Computed values

crystal & symmetry & system & experiment & theory & result \\
\hline
Li6BeO4 & Fd-3m & - & - & DFT (r2SCAN) & mass density 2.17 g/cm³; formation energy with respect to competing phases 20 meV per atom; cohesion energy 4.39 eV/atom \\
Rb2PdO2 & Immm & - & - & DFT (r2SCAN) & volume 19.0 Å³/atom \\
K2ZnBr4 & P21 & - & - & TASK & calculated band-gap energy 5.99 eV \\
KFeSe2 & C2/c & - & - & DFT (r2SCAN) & net magnetic moment μ 0.00 μ_B/atom \\
Na5MgSnSb & R3m & - & - & r²SCAN+rVV10 & net magnetic moment μ 0.00 μ_B/atom \\
BiNb2S4 & R-3m & - & - & DFT (PBEsol) & logarithmically averaged phonon energy ħω_log 13.9 meV; intrinsic London penetration depth 63 nm; coherence length ξ of the defect-free superconductor 235 nm; Fermi-surface variation of the superconducting energy gap Δ 188 %; twice the first moment of the Eliashberg function α²F(ω) 296 meV² \\
layered perovskite K2MgF4 & - & - & - & r²SCAN+rVV10 & static dielectric constant κ 5.7 \\
Rb3Cu3Sb2 & R-3m & spin-unpolarized & - & hybrid DFT (HSE06) & E_f -0.31 eV/atom \\
La2Au2In & P4/mbm & - & - & DFT (r2SCAN) & E_f -0.90 eV/atom \\
PtPoI & P42/mmc & - & - & r²SCAN+rVV10 & solar absorptance of a flat surface 50 %; quasi-static Q_LSPR (−ε_1/ε_2) at 633 nm 0.00; reflectivity at 633 nm 54 % \\
Ge2(OH)3F & P31m & - & - & DFT (r2SCAN) & calculated minimum direct band gap 4.11 eV \\
CuIn2 & Fm-3m & - & - & DFT (r2SCAN) & ω_log (r2SCAN) 11.8 meV; electron–phonon coupling constant times mean square phonon energy in r2SCAN 61 meV² \\
dmitryivanovite (monocalcium aluminate) & - & - & volume 12.76 Å³/atom (diffraction) & hybrid DFT (HSE06) & volume 12.6 Å³/atom \\
HfBeB & Pmmm & - & - & linear response in PBEsol & electron-phonon mass enhancement parameter λ 0.46 \\
Lu3Mg2Ge3 & P63/mcm & - & - & DFT (r2SCAN) & E_f -0.65 eV/atom \\
Cu7Sb & P-6m2 & - & - & DFT (r2SCAN) & E_f 0.08 eV/atom \\